{"compound": "Al5Ga3As4Sb4", "space_group": "Pm", "method": "PBEsol", "volume [Å³ per atom]": 26}
{"compound": "monoclinic InGaS₃", "space_group": "Cc", "method": "r2SCAN", "volume [Å³ per atom]": 25}
{"compound": "SrHfBi2Sb4", "space_group": "P4/mmm", "method": "PBEsol", "volume [Å³ per atom]": 27}
{"compound": "cubic CsRbPtI₆", "space_group": "F4̄3m", "method": "BLYP", "volume [Å³ per atom]": 45}
{"compound": "Fe2P-type MnFeP", "method": "PBEsol", "volume [Å³ per atom]": 11}
{"compound": "tetragonal RuCuAl₄", "space_group": "I422", "method": "r2SCAN", "volume [Å³ per atom]": 15}
{"compound": "TiNbGeSi3", "space_group": "C2", "method": "PET-OMAD-S (machine-learned potential)", "volume [Å³ per atom]": 15}
{"compound": "HfZrTiS6", "space_group": "R3", "method": "PET-MAD-S 1.6+D3(BJ) (machine-learned potential)", "volume [Å³ per atom]": 21}
{"compound": "NaC", "space_group": "I41/acd", "method": "PBEsol", "volume [Å³ per atom]": 18, "measured": "volume 17.13 Å³/atom (diffraction)"}
{"compound": "tetragonal Sn₂SeS", "space_group": "P4/mmm", "method": "PBEsol", "volume [Å³ per atom]": 25}
{"compound": "zinc-blende SiGe", "method": "PET-MAD-S 1.6 (machine-learned potential)", "volume [Å³ per atom]": 21}
{"compound": "CdZnNbVO7", "space_group": "P1", "method": "PBE", "volume [Å³ per atom]": 15}
{"compound": "TiNbGe4", "space_group": "F222", "method": "r2SCAN", "volume [Å³ per atom]": 16}
{"compound": "trigonal Cs₃SbAsI₉", "space_group": "P3m1", "method": "PBE", "volume [Å³ per atom]": 48}
{"compound": "rhombohedral ZnSiN₂", "space_group": "R3m", "method": "PBEsol", "volume [Å³ per atom]": 10}
{"compound": "orthorhombic W₂Mo", "space_group": "Fmmm", "method": "PBEsol", "volume [Å³ per atom]": 16}
{"compound": "rhombohedral Be₂Pb₂AsP₃", "space_group": "R3m", "method": "PET-OMAD-S (machine-learned potential)", "volume [Å³ per atom]": 21}
{"compound": "Ga2AlAsSb2", "space_group": "Cm", "method": "MS2", "volume [Å³ per atom]": 27}
{"compound": "orthorhombic TiCrH", "space_group": "Amm2", "method": "MACE-MPA-0 (machine-learned potential)", "volume [Å³ per atom]": 10}
{"compound": "TaW2ZrS8", "space_group": "Pmm2", "method": "GFN1-xTB (tight binding)", "remark": "doubtful: it relaxed to a cell whose proportions differ from the given one's by over 8%", "volume [Å³ per atom]": 18}
{"compound": "orthorhombic CoNiB", "space_group": "Fmmm", "method": "PET-OMat-S (machine-learned potential)", "volume [Å³ per atom]": 9}
{"compound": "cubic VFeCoAl", "space_group": "F4̄3m", "method": "LDA", "volume [Å³ per atom]": 11}
{"compound": "monoclinic Hg₂Zn₃Te₃Se₂", "space_group": "Cm", "method": "PBE", "volume [Å³ per atom]": 30}
{"compound": "CoPd3Si8", "space_group": "Pmmm", "method": "PBEsol", "volume [Å³ per atom]": 15}
{"compound": "Mo3VS8", "space_group": "Pmm2", "method": "GFN1-xTB (tight binding)", "remark": "doubtful: it relaxed to a cell whose proportions differ from the given one's by over 8%", "volume [Å³ per atom]": 17}
{"compound": "chalcopyrite AgAlSe₂", "method": "PET-MAD-S 1.6+D3(BJ) (machine-learned potential)", "volume [Å³ per atom]": 24, "measured": "volume 23.83 Å³/atom (diffraction)"}
{"compound": "tetragonal LaScSb", "space_group": "I4/mmm", "method": "MACE-MPA-0 (machine-learned potential)", "volume [Å³ per atom]": 29}
{"compound": "orthorhombic WMo", "space_group": "Imma", "method": "PET-OMat-S (machine-learned potential)", "volume [Å³ per atom]": 16}
{"compound": "rhombohedral MgBi₂TiO₆", "space_group": "R3̄", "method": "SevenNet-0 (machine-learned potential)", "volume [Å³ per atom]": 13}
{"compound": "tetragonal Ba₂ZrHfO₆", "space_group": "P4/mmm", "method": "r2SCAN", "volume [Å³ per atom]": 15}
{"compound": "K2BiNbO6", "space_group": "Fm-3m", "method": "revTPSS", "volume [Å³ per atom]": 14}
{"compound": "triclinic Sc₈AlGaN₁₀", "space_group": "P1̄", "method": "SevenNet-0 (machine-learned potential)", "volume [Å³ per atom]": 11}